At the PBEsol level, a (110) slab of SnSiO₄ (space group I4₁/amd, #141) (11.6 Å slab) (remark: doubtful: it includes the strain energy of another functional's geometry) shows a surface energy of 1.2 J/m².
According to PBE, NaO₃I (space group P2₁3, #198) (remark: doubtful: it includes the strain energy of another functional's geometry) has an energy of formation of -0.9 eV per atom. Measurements on NaO3I (Pnma) find a formation enthalpy of -481.8 kJ/mol (298.15 K, National Bureau of Standards evaluation of thermochemical measurements).
According to HSE06@PBE, a sheet of Bi₂Te₂Se (space group R3m, #160) (N = 2 layers) (remark: doubtful) has an electron affinity of 4.9 eV.
At the r²SCAN+D3(BJ) level, a neutral In vacancy in InAl₂N₃ (space group Cmc2₁, #36) (48-atom cell, μ_i = μ_i(pure element)) (remark: doubtful: it includes the strain energy of another functional's geometry) shows a defect formation energy of 6.4 eV.
At the PBE+D3(BJ) level, a sheet of PbAl₂GeI₂ (space group P3m1, #156) (1 layer thick) shows a mean distance to the nearest neighbour of 2.834 Å, a height between the outermost atoms of 8.629 Å and a lattice constant a of 4.001 Å.
At the r²SCAN level, a neutral O vacancy (next to 4 Y) in Y2Ru2O7 (space group Fd-3m) (44-atom cell, from the pure elements) (remark: doubtful) shows a defect formation energy of 6.2 eV.
According to LDA, MoSi2-type FeAl2 (space group I4/mmm) has an energy of formation of -0.4 eV per atom. Experiment gives FeAl2 (P-1) a formation enthalpy of -0.273 eV/atom (298 K).
At the r²SCAN+D3(BJ) level, VMoWS₆ (space group Cm, #8) shows an energy of formation of -1.0 eV per atom.
According to PET-OMAD-S (machine-learned potential), a (010) slab of Al₂Ba₃Si₂ (space group Immm, #71) (7.7 Å slab) has a surface energy of 0.7 J/m².
At the PBE0@PBE level, the (110) surface of tetragonal SiS2 (space group I-42d) (13.3 Å film) shows a computed band gap of 4.3 eV.
At the PBE level, TiSnPb₂O₆ (space group I4/m, #87) shows an energy of formation of -1.8 eV per atom.
At the LDA level, a neutral Nb self-interstitial in Nb₂TaBaO₆ (space group Amm2, #38) (30 atoms/cell) shows a density of states within about 0.4 eV of the Fermi level of 0.335 states/eV per atom.
According to PBE0, a neutral Li interstitial in wurtzite MgTe (space group P63mc) (36-atom cell) has a computed widest gap near the Fermi level of 2.250 eV, a computed gap between filled and empty levels of 0.912 eV, a net spin moment of the cell of 1 μB and a largest spin moment on one atom of 0.033 μB. Experimentally, undoped MgTe (β, wurtzite, P63mc) has a band gap of 3.49 eV (direct).
At the PBE level, Ag substituting for Mo in NbWMo (space group P3m1) (11.1% Ag) shows a density of states within about 0.4 eV of the Fermi level of 0.643 states/eV per atom.
According to LDA, the (11-20) surface of MgCdZn3S5 (space group R3m) (5.8 Å film) has a mean distance to the nearest neighbour of 2.279 Å, a distance between the film's outermost nuclei of 4.459 Å and a shortest distance between two atoms of 2.217 Å.
At the PBE level, luzonite-type InGa3P4 (space group P-43m) shows a bulk modulus of 71 GPa.
According to PBEsol, W₂NbCN₂ (space group Cm, #8) has a density of states within about 0.4 eV of the Fermi level of 0.272 states/eV per atom.
According to rev-vdW-DF2, Cu₇Co₄Si (space group P-43m, #215) (remark: doubtful: it includes the strain energy of another functional's geometry) has an energy of mixing from CoSi2 and CoCu2 in the Fm-3m structure of -26.06 meV/atom.
According to WC, a (110) film of PtCo (thickness ≈ 11 Å) (remark: doubtful) has a spin polarisation near the Fermi level of -71.64 %.
According to HSE06, SnPbTe₂ (space group P4/mmm, #123) has a computed band gap of 0.3 eV.
According to PBEsol, a (100) slab of Ga₃PAs₂ (space group Imm2, #44) (7.9 Å slab) has a surface energy of 0.7 J/m².
According to r²SCAN, a neutral Sr vacancy in rock-salt strontium monoselenide (space group Fm-3m, #225) (in the selenium-rich limit, using a cell of 32 atoms) has a defect formation energy of 2.8 eV.
At the PBE level, a (110) slab of orthorhombic tridymite (silicon(IV) oxide) (space group C222₁, #20) (4.4 Å slab) shows an electron affinity of 2.3 eV. As measured, SiO2 (amorphous) has an electron affinity of 0.9 eV (300 K, approximate).
At the LDA level, Au2ZnSiO4 (space group P-3m1) (remark: doubtful) shows a density of states within about 0.4 eV of the Fermi level of 0.542 states/eV per atom.